## tetragonal Al3Ni2Ru [P4/mmm]
PBEsol results
bulk modulus B: 184 GPa

## hexagonal AuRbS [P-6m2]
PBEsol results
volume: 26.0 A^3/atom
measured: AuRbS (Cmcm): volume = 29.63 Å³/atom (diffraction)

## monoclinic SnScO2 [C2/m]
r²SCAN results
a-axis length: 5.552 Å
unit-cell parameter b: 3.203 Å
c: 6.935 Å
calculated density: 5.467 g/cc
average distance from each atom to its closest neighbor: 2.168 Å
average distance d_avg from Sc to the 6 nearest atoms: 2.126 Å

## LaSeO3Cl [P21/m]
SevenNet-l3i5+D3(BJ) (machine-learned potential) results
remark: without LO-TO splitting
highest phonon wavenumber at q = 0 (without LO–TO splitting): 814 cm⁻¹